Simulation summary

- orthorhombic ZnInNO (space group Pmc2_1): B3PW91 theoretical Eg^dir 1.646 eV
- orthorhombic K3AlP2 (space group Ibam), biaxial ε∥ = +2.4%, (001) plane: AM05 theoretical Eg^dir 0.807 eV
- GaAl2N3 (space group P63mc), at 4 GPa: M06-SX theoretical Eg^dir 5.169 eV [measured: GaAl2N3 (alloy, P63mc): band gap 4.87 eV (film, optical transmittance and reflectance)]
- Ca2HgF6 (space group Immm): DD-RSH-CAM theoretical Eg^dir 8.662 eV
- tetragonal SiGe5 (space group P-4m2): HISS theoretical Eg^dir 1.141 eV
- tetragonal RaAuTeF (space group P4/nmm): HSE06 hybrid DFT theoretical Eg^dir 1.268 eV, harmonic average of the effective mass of holes over crystal directions 0.390 m₀
- monoclinic Ag2Au2SnPbO4 (space group C2), biaxial ε∥ = -1%, (001) plane: DFT (PBEsol) theoretical Eg^dir 0.613 eV
- monoclinic Si3GeC6 (space group Cm), ε_biax = +1.5% in the (100) plane, all other strains zero: r2SCAN meta-GGA theoretical Eg^dir 1.347 eV
- hexagonal Al5C3N (space group P6_3mc), uniaxial strain ∥ [11-20]: +0.5%: HSE06 hybrid DFT theoretical Eg^dir 2.548 eV
- monoclinic CsCu2Cl2I (space group P2_1/m): DD-RSH-CAM theoretical Eg^dir 5.423 eV
- tetragonal Fr2SbIBr4 (space group I4mm): DD-r2SCANH theoretical Eg^dir 4.597 eV
- GeBi2SeTe3 (space group R3m): HSE06 hybrid DFT (remark: doubtful) theoretical Eg^dir 0.278 eV
- orthorhombic LuInO3 (space group Imma): BLYP+D3 theoretical Eg^dir 1.908 eV
- KMg4As3 (space group P4/mmm), on the lattice of KMg4Sb3: HSE06 hybrid DFT theoretical Eg^dir 1.647 eV
- MgSnO3 (space group R32): r2SCAN meta-GGA theoretical Eg^dir 3.131 eV
- monoclinic SnBr2 (space group C2/m), uniaxial strain ∥ [100]: +0.75%: HSE06 hybrid DFT theoretical Eg^dir 2.734 eV [measured: unstrained SnBr2 (Pnma): band gap 3.4 eV]